Q: What does HSEsol give for OsGa₂ (Fddd, No. 70)?
A: The volume is 13.8 Å³ per atom.

Q: What does Boltzmann equation in r2SCAN give for ZnBe₃₁O₃₂ (P4̄3m, No. 215) (temperature: 300)?
A: The mean lattice thermal conductivity at 300 K by the Boltzmann equation in r2SCAN is 97.55 W/(m K), the lattice thermal conductivity in r2SCAN at 300 K in the worst direction is 97.6 W/(m K), the ratio of the best direction's lattice thermal conductivity to the worst's at 300 K by the Boltzmann equation in r2SCAN is 1.00 and the mean width of the phonons, as a share of their frequency, at 300 K by the Boltzmann equation in r2SCAN is 0.22 %.

Task: estimate the r2SCAN+rVV10 result for SrTe₃O₈ (P4₂/m, No. 84).
Answer: magnetic moment 0.00 μB per atom

Q: What does anisotropic Eliashberg theory in r2SCAN give for Ca4Ta3NbN8 (R-3m)?
A: The superconducting temperature by anisotropic Eliashberg theory in r2SCAN is 18.0 K.

Q: What does DFT-r2SCAN give for β-zirconium monosilicide?
A: The volume is 17.6 Å³ per atom.
Experimentally, it has a volume of 17.49 Å³/atom (diffraction).

Task: estimate the HSE06, on the structure from r2SCAN+U result for beta-copper(II) orthovanadate.
Answer: electronic permittivity 4.59

Task: estimate the r2SCAN+rVV10 result for FeSeS (Pmn2₁, No. 31).
Answer: density 6.24 g/cm³, energy above competing phases 23 meV/atom and cohesive energy 4.00 eV/atom

Task: estimate the DFT-r2SCAN result for SiC (silicon carbide) (P3̄m1, No. 164).
Answer: magnetic moment 0.00 μB per atom

Task: estimate the DFT-r2SCAN result for TaFeCoBe (F4̄3m, No. 216).
Answer: formation energy -0.11 eV per atom

Q: What does DFT-r2SCAN give for a Na₂Sr₂N(0001) slab (P3̄m1, No. 164)?
A: The work function is 3.37 eV.

Q: What does r2SCAN+rVV10 give for CaLa3Te4 (Pm-3m)?
A: The ratio of the second-greatest to the greatest of the three principal plasma energies is 1, the share of sunlight that a flat surface absorbs is 58 %, the transmittance of daylight through a film 200 nm thick is 6 %, the plasmonic quality −ε1/ε2 at 555 nm is 0.00, the reflectance at 555 nm is 10 % and the contrast of the reflectance between polarisations at 555 nm is 0 points.

Q: What does DFT-r2SCAN give for Mo₃Te₃I (R3̄, No. 148)?
A: The spin polarisation of the current, negative for the minority spin is 0.00 %, the lowest plasma frequency of any direction is 1.11 eV, the highest plasma frequency of any direction is 1.28 eV, the resistivity times mean free path is 71.2 10⁻¹⁶ Ω m², the resistivity times mean free path, along the best axis is 56.8 10⁻¹⁶ Ω m² and the resistivity times mean free path, along the worst axis is 81.6 10⁻¹⁶ Ω m².

Task: estimate the Boltzmann equation in PET-MAD, on a structure that the potential relaxed and DFT didn't result for ordered OsGa₂.₅Al₀.₅ (Cmm2, No. 35) (temperature: 300).
Answer: share of the lattice thermal conductivity that is tunnelling between modes at 300 K by the Boltzmann equation in a learned potential 3.91 %, share of the heat-carrying phonons' scattering that is by four-phonon collisions at 300 K by the Boltzmann equation in a learned potential 4.3 %, free path beyond which half of the heat is carried at 300 K by the Boltzmann equation in a learned potential 61.7 nm, lattice thermal conductivity along a at 300 K by the Boltzmann equation in a learned potential 5.54 W/(m K), lattice thermal conductivity along b at 300 K by the Boltzmann equation in a learned potential 5.91 W/(m K) and lattice thermal conductivity along c at 300 K by the Boltzmann equation in a learned potential 4.32 W/(m K)

Task: estimate the AMSET (on r2SCAN's bands) result for CaP₂N₄ (P2₁, No. 4) (wavelength: 193, thickness: 2000, diameter: 80, bias: 5, gap: HSE06, bands: semilocal).
Answer: mobility of electrons in the photodiode 9.3 cm²/(V s) and mobility of holes in the photodiode 5.1 cm²/(V s)

Task: estimate the DFT-r2SCAN result for A-type scandium oxide (remark: without LO-TO splitting).
Answer: highest zone-center phonon 561 cm⁻¹
Experimentally, Sc2O3 (Ia-3) has a highest zone-centre phonon of 669 cm⁻¹ (powder, Raman).

Q: What does DFT-r2SCAN give for a (101̄2)-oriented surface of ScS (scandium monosulfide) (P6₃/mmc, No. 194)?
A: The surface energy is 1.11 J/m².

Task: estimate the r2SCAN, for the best-conducting or the mean polarisation result for Ca2Al3Zr16N21 (R3m).
Answer: energy of the lowest plasmon for the best-conducting or the mean polarisation 2.68 eV

Q: What does DFT-r2SCAN give for the (10-11) surface of Nb3C2N (P63/mmc)?
A: The surface energy is 2.11 J/m².

Q: What does Eliashberg theory (on r2SCAN's linear response, with PBEsol's spin-orbit correction) give for Th2InN (P4/nmm) (spin-orbit: if heavy)?
A: The coherence length without defects in r2SCAN, with any correction for spin-orbit coupling is 2495 nm and the product of λ and the phonons' mean square energy in r2SCAN, with any correction for spin-orbit coupling is 212 meV².

Q: What does r2SCAN+rVV10 give for a LaZnSbO(103) slab (P4/nmm, No. 129) (remark: may be polar)?
A: The surface energy is 0.89 J/m².

Task: estimate the perturbation theory (r2SCAN) result for CuAu₃Ga₃AlTe₈ (P4̄, No. 81) (temperature: 600, bands: hse06, carriers: holes, doping: 19).
Answer: electronic permittivity, as AMSET was given it 13.2

Task: estimate the DFT-r2SCAN result for Ba2La2HgZnTl2 (P-4m2).
Answer: volume 33.2 Å³ per atom

Task: estimate the DFT-HSE06 result for Ga₄Si₃P₃N₁₃ (P4̄3n, No. 218).
Answer: calculated band gap 4.35 eV

Task: estimate the DFT-r2SCAN result for YScSe2 (R-3m).
Answer: formation energy -1.90 eV per atom

Q: What does r2SCAN+rVV10 give for TlCu3In6SiTe13 (P1) (temperature: 300)?
A: The lattice thermal conductivity along c at 300 K by the Boltzmann equation in r2SCAN is 0.32 W/(m K).

Task: estimate the r2SCAN0 result for Hf₂ZrO₆ (I4₁/amd, No. 141).
Answer: calculated least direct gap 7.02 eV, density 7.19 g/cm³ and energy above competing phases 41 meV/atom

Q: What does isotropic Eliashberg theory in r2SCAN give for Co₃NiSi₈ (Pm3̄m, No. 221)?
A: The superconducting temperature by isotropic Eliashberg theory is 0.0 K.

Q: What does DFT-r2SCAN give for Cs3SrBiZrTe3 (P21)?
A: The lattice thermal conductivity in its best direction at 300 K by the Boltzmann equation in r2SCAN is 0.29 W/(m K).

Q: What does DFT-r2SCAN give for Sc₂Au₃Al₅ (Cmc2₁, No. 36)?
A: The magnetic moment is 0.00 μB per atom.

Q: What does r2SCAN+rVV10 give for Hg₂CdZnSeS₃ (P2₁, No. 4)?
A: The bulk modulus is 61 GPa.

Q: What does DFT-PBEsol give for Sc2Mg12N3 (P-3m1)?
A: The volume is 18.5 Å³ per atom.

Q: What does DFT-r2SCAN give for Ca7Pb6La2Ge6Si3O34 (P-6) (temperature: 300)?
A: The lattice thermal conductivity in r2SCAN at 300 K in the best direction is 1.25 W/(m K), the mean lattice thermal conductivity with one isotope of each element at 300 K by the Boltzmann equation in r2SCAN is 1.07 W/(m K), the share of the heat-carrying phonons' scattering that is by four-phonon collisions at 300 K by the Boltzmann equation in r2SCAN is 15.3 %, the free path beyond which half of the heat is carried at 300 K by the Boltzmann equation in r2SCAN is 37.8 nm, the lattice thermal conductivity along a at 300 K by the Boltzmann equation in r2SCAN is 0.97 W/(m K) and the lattice thermal conductivity along b at 300 K by the Boltzmann equation in r2SCAN is 0.97 W/(m K).